DFT results

According to HSE06@PBE, V<sub>S</sub><sup>0</sup> in InGaSSe (space group R3m) (28-atom cell) has a theoretical largest energy gap near the Fermi level of 1.007 eV and a theoretical E<sub>LUMO</sub> − E<sub>HOMO</sub> of 1.007 eV.

According to GGA-PBEsol, Cu<sub>2</sub>ZrWO<sub>6</sub> (space group R-3) has a lowest q = 0 optical phonon frequency ν<sub>opt</sub> (minus sign if imaginary) of 49.12 cm-1.

At the SevenNet-0 (machine-learned potential) level, Se<sub>P</sub> (site 3 of 3) in ordered GaP<sub>0.5</sub>As<sub>0.5</sub> (space group C2) (1 in 9) shows an energy of substitution of -0.25 eV.

At the GGA-PBEsol level, zinc-blende indium antimonide(110) surface (space group F-43m) (11.5 Å film) shows a valence band maximum below the vacuum level of 4.54 eV. Experimentally, it has an ionisation energy of 4.77 eV (single crystal, (110) face, photoelectric threshold).

According to PBE+D3(BJ), BiSb<sub>3</sub>Te<sub>6</sub> (space group Cm) has a cell parameter a of 7.452 Å, a length of lattice vector b of 4.302 Å and a c-axis length of 20.02 Å.

At the LDA level, a two-dimensional structure of TiSn<sub>2</sub>S<sub>3</sub>Se<sub>3</sub> (space group R3) (3 layers) (remark: doubtful) shows a WF of 6.30 eV.

At the LDA level, Pb<sub>As</sub> in Na<sub>2</sub>Mn<sub>2</sub>AsSb (space group P4mm) (1 in 4) (remark: doubtful) shows a cell spin magnetic moment of 0.187 Bohr magnetons and a max. atomic spin moment m<sub>s</sub> of 3.339 Bohr magnetons.

According to HSE03, ScAl<sub>3</sub>O<sub>6</sub> (space group Cm) has a theoretical largest energy gap near the Fermi level of 5.981 eV and a theoretical E<sub>LUMO</sub> − E<sub>HOMO</sub> of 5.981 eV.

According to rSCAN, ordered Ge<sub>0.2</sub>Si<sub>0.8</sub>(100) surface (space group C2/m) (11.3 Å film, hydrogen-capped) has an electron affinity χ of 3.63 eV.

At the r2SCAN+D3(BJ) level, ordered SnS<sub>0.75</sub>Se<sub>1.25</sub> (space group Pm) shows a cell parameter a of 6.148 Å, a length of lattice vector b of 3.768 Å and a c-axis length of 13.02 Å.

At the GGA-PBE level, ScNi<sub>2</sub>Si<sub>2</sub>(100) surface (space group I4/mmm) (3.8 Å film) shows a surface formation energy of 1.76 J/m².

At the MACE-MPA-0 (machine-learned potential) level, the (11-20) surface of ZrWC2 (space group P-6m2) (4.6 Å film) shows a surface formation energy of 2.49 J/m².

At the GGA-PBEsol level, PdNiGe<sub>2</sub>(010) surface (space group P2<sub>1</sub>/m) (3.5 Å film) (remark: doubtful) shows a DOS within ~0.2 eV of E<sub>F</sub> of 0.657 states/eV per atom.

According to LDA, the (11-20) surface of GaAlN2 (space group P3m1) (7.9 Å film) has an electron affinity χ of 3.99 eV.

At the WC level, Al<sub>6</sub>As<sub>5</sub>P(10-10) surface (space group P31m) (12.0 Å film) shows a theoretical electronic band gap of 1.56 eV.

At the PBEsol+D3(BJ) level, V<sub>Se</sub><sup>0</sup> (next to 2 Bi and 4 Sb) in a sheet of BiSb<sub>3</sub>Se<sub>3</sub>Te<sub>3</sub> (20-atom cell) shows a theoretical largest energy gap near the Fermi level of 0.319 eV and a theoretical E<sub>LUMO</sub> − E<sub>HOMO</sub> of 0.319 eV.

According to revPBE+D3(BJ), pyrochlore Bi2Sn2O7 (space group Fd-3m) has a theoretical electronic band gap of 2.74 eV. Measurements on Bi2Sn2O7 (phase not stated) find an optical gap of 2.75 eV (Tauc plot, hydrothermal powder, UV-vis diffuse reflectance).

At the r2SCAN+rVV10 level, a two-dimensional structure of lanthanum diiodide (LaI<sub>2</sub>) (space group I4/mmm) (3 layers) shows a WF of 3.91 eV.

According to rev-vdW-DF2, TlTaS<sub>3</sub>(010) surface (space group Pnma) (5.2 Å film) has an electron affinity χ of 5.05 eV.

At the GGA-PBEsol level, a film, in (001) orientation, of Ag<sub>2</sub>In<sub>5</sub> (about 7 Å thick ({210} on the underlying cubic axes), with Al for the outermost In) shows a mean NN distance of 2.827 Å, a distance between the outermost atomic planes of 5.263 Å and a nearest-neighbour separation between a substitutional atom and the host film of 2.785 Å.

At the r2SCANh+D4 level, the (10-10) surface of wurtzite ZnO (space group P63mc) (8.5 Å film) shows a valence band maximum below the vacuum level of 6.56 eV. Experimentally, it has an ionisation energy of 8 eV ((10-10) face).

At the GGA-PBE level, V<sub>Ge</sub><sup>0</sup> in magnesium metagermanate (MgGeO<sub>3</sub>) (space group R32) (40-atom cell, from the pure elements) (remark: doubtful: it includes the strain energy of another functional's geometry) shows an energy of formation of 9.90 eV.

According to rev-vdW-DF2, a neutral Mo-on-S antisite (site 2 of 4) in TiMo3S8 (space group P-6m2) (36-atom cell, from the pure elements) has an energy of formation of 3.75 eV.

At the GGA-PBE level, Li<sub>i</sub><sup>0</sup> in ordered Hf<sub>0.5</sub>Zr<sub>0.5</sub>O<sub>2</sub> (space group Pmma) (24-atom cell, from the pure elements) (remark: doubtful: it includes the strain energy of another functional's geometry) shows an energy of formation of 0.56 eV.

According to SevenNet-l3i5 (machine-learned potential), AuCu3-type lanthanum tristannide(111) surface (10.9 Å film) has a surface formation energy of 0.32 J/m².

At the RPBE level, ordered Hg<sub>0.5</sub>Zn<sub>0.5</sub>S (space group P3m1) shows a theoretical electronic band gap of 0.69 eV.

At the r²SCAN level, vacancy-ordered double perovskite Cs2PtCl6 (space group Fm-3m) shows a mean atomic volume of 30.7 Å³/atom. Measurements on it find a volume of 29.35 Å³/atom (diffraction).

At the GGA-PBE level, CdSn<sub>2</sub>O<sub>3</sub>(100) surface (space group C2/m) (4.6 Å film) shows a theoretical electronic band gap of 1.00 eV.

According to vdW-DF-cx, the (110) surface plane of boron antimonide (BSb) (space group F-43m) (9.2 Å film) (remark: doubtful) has a theoretical min. direct gap of 1.042 eV.

At the GGA-PBEsol level, C<sub>N</sub> (site 4 of 4) in MgZnSi<sub>2</sub>N<sub>4</sub> (space group Pc) (1 in 16) shows a cell parameter a of 5.052 Å, a length of lattice vector b of 5.259 Å, a c-axis length of 8.101 Å, an avg. dopant–NN distance (2 neighbors) of 1.815 Å and a volumetric strain based on volume per atom of 1.085 %.

At the PET-OMAD-S+D3(BJ) (machine-learned potential) level, a two-dimensional structure of Zn<sub>2</sub>PBr (space group R3m) (1 layer) shows a heat of formation of -0.27 eV atom⁻¹.

According to HSE06@PBE, monoclinic Zn4TeSSe2 (space group Pm, monoclinic) has a theoretical electronic band gap of 1.64 eV.